| crystal | symmetry | system | functional | remark | result | observed |
|---|---|---|---|---|---|---|
| chromium phosphide | - | (001)-oriented slab, ~9 Å thick, outermost P replaced by As | DFT (PBE) | doubtful | work function 4.8 eV | - |
| magnesium gallate | #160 | V$_{O}^{×}$ (site 2 of 4), 28-atom cell, chemical potentials of the pure elements | MACE-MPA-0 (machine-learned potential) | - | formation energy 5.7 eV | - |
| Sc2InN3 | P-3m1 | (10-10) surface, 11.3 Å film | HSE06 hybrid DFT | - | calculated smallest direct gap 0.943 eV | - |
| zircon-type LuVO4 | I41/amd | (110) surface, 7.5 Å film | r2SCAN meta-GGA | - | ionization energy 7.9 eV | - |
| NbHfGe$_{2}$O$_{8}$ | #89 | - | MACE-MPA-0 (machine-learned potential) | - | elastic constant C44 59.61 GPa; highest zone-centre vibration of the computed cell 718.4 cm⁻¹ | - |
| SrCsI$_{2}$Cl | #6 | - | DFT (PBE) | - | mean distance from Cl to its 2 nearest neighbours 2.835 Å; mean distance from I to its 2 nearest neighbours 3.280 Å | - |
| Mo3TlTe3 | P63/m | (0001) surface, 11.5 Å film | revPBE | - | work function 4.3 eV | - |
| ZnMgGe$_{2}$O$_{6}$ | #146 | Ga$_{Ge}$ (site 1 of 2), 1 out of 8 | DFT (PBEsol) | - | lattice constant a 4.984 Å; lattice constant c 13.79 Å; mean distance from the doped site to its 6 nearest neighbours 1.982 Å; change in volume per atom 0.264 % | - |
| cubic strontium disilicide | - | La$_{Sr}$, 1 out of 16 | DFT-LDA | doubtful: it includes the strain energy of another functional's geometry | substitution energy -0.1 eV | - |
| rock-salt MgS | Fm-3m | (001) surface, 12.9 Å film | DFT-LDA | - | calculated band gap 2.6 eV | - |
| In$_{4}$GaYN$_{6}$ | #164 | - | DFT (PBEsol) | - | electron effective mass 0.10 electron masses | - |
| antimony selenoiodide | #62 | - | PET-MAD-S 1.6+D3(BJ) (machine-learned potential) | - | volume 32 Å³ per atom | volume = 31.15 Å³/atom (diffraction) |
| TiSc$_{2}$SiO$_{7}$ | #8 | - | DFT (PBE) | - | shortest distance between two atoms 1.635 Å | - |
| Ag$_{3}$LiC$_{2}$O$_{6}$ | #1 | - | SevenNet-0 (machine-learned potential) | - | bulk modulus 33 GPa | - |
| ordered Hf$_{0.5}$Ti$_{0.5}$N(110) surface | #123 | slab thickness = 4.4 Å | DFT (PBEsol) | - | work function 2.7 eV | - |
| gallium arsenide(110) surface | - | slab thickness = 8.0 Å | PBEsol+D3(BJ) | - | electron affinity 3.9 eV | electron affinity = 4.07 eV (single crystal, (110) face, photoelectric threshold minus gap) |
| Ca$_{3}$GeS | #74 | - | MACE-MPA-0 (machine-learned potential) | - | shear modulus (Hill average) 13.05 GPa; Young's modulus (Hill average) 34.47 GPa; Poisson's ratio (Hill average) 0.321; longitudinal speed of sound in a polycrystal 4.362 km/s; transverse speed of sound in a polycrystal 2.242 km/s; elastic Debye temperature 244.0 K | - |
| 4H-SnS2 | P63mc | sheet, 3 layers | PBE+D3(BJ) | - | cleavage energy 0.3 J/m² | - |
| TiVSi$_{4}$ | #12 | - | DFT (PBEsol) | - | mean distance from V to its 10 nearest neighbours 2.594 Å | - |
| nickel oxide(110) surface | #225 | slab thickness = 4.3 Å | rev-vdW-DF2 | doubtful | work function 5.0 eV | NiO (Fm-3m): work function = 4.87 eV (Richardson constant A = 9.1e-2 A/cm2/K2, thermionic emission) |
| ordered Ge$_{0.5}$Sn$_{0.5}$O$_{2}$ | #65 | - | DFT (PBEsol) | - | calculated smallest direct gap 0.560 eV | - |
| hexagonal tungsten carbide | - | Mo$_{W}$, dopant: Mo, 5.56% | DFT-LDA | - | density of states within about 0.4 eV of the Fermi level 0.165 states/eV per atom | - |
| MgCd3O4 | Pm-3m | - | DFT-LDA | - | density of states within about 0.4 eV of the Fermi level 0.029 states/eV per atom | - |
| ordered W$_{0.5}$Mo$_{0.5}$Te$_{2}$ | #164 | W$_{i}^{×}$, 36 atoms/cell | rev-vdW-DF2 | - | largest shift of a host atom 1.422 Å | - |